Computed values

| crystal | space group | system | method | volume per atom [Å^3/atom] | expt. |
|---|---|---|---|---|---|
| AlBNP | No. 26 | (001) biaxial strain, ε = +1% | r2SCAN meta-GGA | 12 | - |
| Ti-Co compound TiCo3 | No. 166 | - | MACE-MPA-0 (machine-learned potential) | 12 | TiCo3 (Pm-3m): volume 11.38 Å³/atom (diffraction) |
| AlAs3In3Sb | No. 25 | - | r2SCAN meta-GGA | 29 | - |
| 1T-CrTe2 | - | - | BEEF-vdW | 27 | - |